Computed values

Compound & Space group & System & experiment & Theory & Remark & Highest zone-center phonon frequency [cm⁻¹] \\
\hline
ScSO & Cmce & - & - & PET-MAD-S 1.6+D3(BJ) (machine-learned potential) & without LO-TO splitting & 617 \\
trigonal GaTaTiC & P-3m1, #164 & - & - & HSE06 hybrid DFT & without LO-TO splitting & 706 \\
cubic AlCu$_2$Ti & Fm-3m, #225 & -0.8% isotropic strain within the (001) plane & - & HISS & without LO-TO splitting & 306 \\
hexagonal Ag$_2$Ni$_3$Ba & P6/mmm, #191 & - & - & vdW-DF2 & without LO-TO splitting & 215 \\
trigonal Ge$_3$C & P3m1, #156 & - & - & DFT (PBEsol) & without LO-TO splitting & 606 \\
gamma-indium(II) selenide & R3m, #160 & - & highest zone-centre phonon = 227 cm⁻¹ (gamma (layered), Raman) & r²SCAN+D3(BJ) & without LO-TO splitting & 229 \\
hexagonal plutonium(III) chloride (PuCl$_3$) & P6$_3$/m, #176 & - & - & DFT (PBEsol) & without LO-TO splitting & 241 \\
YScCu2O2Te2 & P4mm & - & - & r2SCAN meta-GGA & without LO-TO splitting & 504 \\
tetragonal Co$_2$YSiAs & I4mm, #107 & with the lattice vectors of YCo$_2$SiP & - & SevenNet-l3i5 (machine-learned potential) & without LO-TO splitting & 405 \\
cubic SnAgSc$_2$ & Fm-3m, #225 & - & - & PET-OMat-S (machine-learned potential) & without LO-TO splitting & 195 \\
cubic Fe$_3$V & Pm-3m, #221 & +1% axial strain along [111] at fixed cross-section & - & DFT (PBEsol) & doubtful; without LO-TO splitting & 328 \\
Mo2Pd5Ir & Amm2 & +1.12% shear strain between [100] and [001] & - & DFT (PBEsol) & without LO-TO splitting & 233 \\
tetragonal GaNaFr$_2$Cl$_5$F & I4mm, #107 & strained +1.8% in shear between [110] and [001] & - & r2SCAN meta-GGA & without LO-TO splitting & 451 \\
hexagonal InPdTi & P6$_3$/mmc, #194 & - & - & MACE-MPA-0 (machine-learned potential) & without LO-TO splitting & 189 \\
Li3Ta2NbO9 & Cmmm & - & - & SevenNet-l3i5 (machine-learned potential) & without LO-TO splitting & 937 \\
rhombohedral ZrBi$_2$CaO$_6$ & R-3, #148 & - & - & r2SCAN meta-GGA & without LO-TO splitting & 661 \\